DFT results

HSE06@PBE predicts that W2SSe3 (P3m1) has a computed energy band gap of 1.2 eV.

HSE06@PBE predicts that tetragonal MgH$_{2}$ (P4$_{2}$/mnm) (under an applied pressure of 16 GPa) has a computed energy band gap of 5.0 eV.

PBE predicts that tetragonal ordered InSb$_{0.5}$As$_{0.5}$ (P$\bar{4}$m2) (uniaxially strained by +3% along [001]) has a computed energy band gap of 0.0 eV. As measured, InSb0.5As0.5 (alloy, zinc blende, F-43m) has a band gap of 0.11 eV (film, 5 K, magneto-infrared transmission).

HSE06 gives trigonal ZrSn$_{2}$S$_{5}$Se (P3m1) a computed energy band gap of 1.3 eV.

PBE gives RbC8 (Fddd) (-2.25% uniaxial strain along [010], other dimensions held) a computed energy band gap of 0.0 eV. When unstrained RbC8 (Fddd) is measured, the band gap is 0 eV (a metal, no gap).

HSE06@PBE gives paraelectric NbLiO$_{3}$ a computed energy band gap of 4.4 eV. Measurements on NbLiO3 (R3c) find an optical gap of 3.8 eV (single crystal, onset of fundamental absorption, approximate).

PBEsol gives monoclinic Ni$_{5}$PtCo$_{3}$Fe$_{3}$ (Pm) (uniaxially strained by -1.2% along [001]) a computed energy band gap of 0.0 eV.

PBEsol gives ceria (CeO$_{2}$) (Fm$\bar{3}$m) (+0.5% biaxial strain parallel to (001)) a computed energy band gap of 1.9 eV. In the lab, unstrained CeO2 (Fm-3m) shows a band gap of 3.19 eV.

PW91 gives WMoN3F3 (Cm) (+2.4% biaxial strain in the (100) plane, other dimensions held) a computed energy band gap of 0.0 eV.

optB88-vdW predicts that HfZrPdPtSi2 (Pmc21) (+1.6% biaxial strain in the (010) plane) has a computed energy band gap of 0.0 eV.

HSE06@PBE gives gamma-Ge$_{3}$N$_{4}$ (Fd$\bar{3}$m) a computed energy band gap of 3.4 eV.

GFN1-xTB (tight binding) gives trigonal TaSi$_{3}$C$_{4}$ (P3m1) (uniaxially strained by -3% along [11$\bar{2}$0]) a computed energy band gap of 0.0 eV.

PBE predicts that HfPt2SeTe5 (P3m1) has a computed energy band gap of 0.0 eV.

LDA predicts that monoclinic ordered Cd$_{0.6}$Hg$_{0.4}$S$_{0.4}$Te$_{0.6}$ (Cm) (+3% biaxial strain parallel to (001)) has a computed energy band gap of 0.0 eV.

PBEsol predicts that 2H-AlN (uniaxial strain ∥ [11$\bar{2}$0]: -2.4%, transverse dimensions constant) has a computed energy band gap of 4.4 eV. As measured, unstrained AlN (P63mc) has a band gap of 5.9 eV.

HSE06@PBE predicts that monoclinic ordered Al$_{0.5}$Ga$_{1.5}$O$_{3}$ (Cm) (uniaxially strained by +2% along [001]) has a computed energy band gap of 4.1 eV. Experimentally, Al0.5Ga1.5O3 (alloy, monoclinic beta, C2/m) has a band gap of 5.15 eV (film, XPS energy loss onset).

PBE predicts that tetragonal Ni$_{2}$MnCoFe$_{4}$ (P4/mmm) has a computed energy band gap of 0.0 eV.

PBEsol gives orthorhombic SnTiSr$_{2}$O$_{6}$ (Pmm2) (remark: doubtful) a computed energy band gap of 2.3 eV.

HSE06@PBE gives pyrochlore Pb$_{2}$Ir$_{2}$O$_{7}$ (+2% biaxial strain parallel to (111)) a computed energy band gap of 0.4 eV.

PBE predicts that monoclinic ordered NbAs$_{0.125}$P$_{0.875}$ (C2) (under +1.5% shear between [100] and [010]) has a computed energy band gap of 0.0 eV.

PBE predicts that rhombohedral Al$_{2}$BiLaO$_{6}$ (R32) has a computed energy band gap of 2.7 eV.

r2SCAN gives Hf3TiCN3 (P4mm) (+2% biaxial strain in the (110) plane, other dimensions held) a computed energy band gap of 0.0 eV.

TPSS predicts that trigonal ordered Mo$_{0.5}$W$_{0.5}$S$_{1.5}$Se$_{0.5}$ (P3m1) has a computed energy band gap of 0.8 eV.

LDA gives a sheet of ordered MoVSe$_{1.5}$Te$_{2.5}$ a computed energy band gap of 0.0 eV.